[GGA-PBEsol] monoclinic K2Cd2OSe2 in C2/m, No. 12, -1.5% biaxial strain in the (010) plane (remark: without LO-TO splitting): highest-frequency Γ mode without LO–TO splitting = 581 cm⁻¹
[GGA-PBEsol] cubic TiS2 in Fd-3m, No. 227 (remark: without LO-TO splitting): highest-frequency Γ mode without LO–TO splitting = 381 cm⁻¹
[AFQMC] rhombohedral Mg2SeTe in R3m, No. 160: cohesive energy per atom = 3.303 eV per atom
[WC] orthorhombic GaAl2BP4 in Pmm2, No. 25: formation energy from the elements = -0.37 eV per atom
[r²SCAN] Ni2Ta4S11O in Cm: mean interatomic distance between oxygen and its 3 nearest neighbouring atoms = 2.281 Å, mean interatomic distance between sulfur and its 3 nearest neighbouring atoms = 2.403 Å
[HSE] trigonal Cd2ZnS2Te in P3m1, No. 156: volume = 26.6 Å3/atom
[r²SCAN] tetragonal YNiAl2 in P4/mmm, No. 123 (remark: doubtful: the cell and its end members may not have kept one structure): excess enthalpy over a mechanical mixture of Pm-3m YAl and Pm-3m NiAl = 277.2 meV per atom
[SevenNet-l3i5 (machine-learned potential)] cubic InN in F-43m, No. 216, -3% biaxial strain in the (110) plane (remark: without LO-TO splitting): highest-frequency Γ mode without LO–TO splitting = 452 cm⁻¹ [measured: InN (F-43m): highest zone-centre phonon 457 cm⁻¹ (film, Raman scattering)]
[r²SCAN] cubic ZrNbRu2 in Fm-3m, No. 225: length of lattice vector a = 6.411 Å, D_calc = 9.737 g/cc, nearest-neighbor distance averaged over all atoms = 2.776 Å
[PET-OMAD-S (machine-learned potential)] orthorhombic B4P2AsSb in Pmm2, No. 25, at 10 GPa: volume = 12.6 Å3/atom
[HSE] Rb5AgC2O6F2 in Pm: formation energy from the elements = -1.79 eV per atom
[r²SCAN] monoclinic InSbO4 in P2_1/c, No. 14: volume = 12.2 Å3/atom
[MS1] tetragonal K2NiBr5 in I4mm, No. 107: largest local spin magnetic moment μ_spin = 0.964 μ_B
[DFT-LDA] delafossite PdCoO2: N(E) within ~0.2 eV of EF = 0.255 states/eV per atom, avg. Fermi velocity vF = 3.481 10⁵ m/s
[HSE] CaNi3B in P4mm: formation energy from the elements = -0.17 eV per atom
[r²SCAN] BeZn3Se3Te in R3m: volume = 22.8 Å3/atom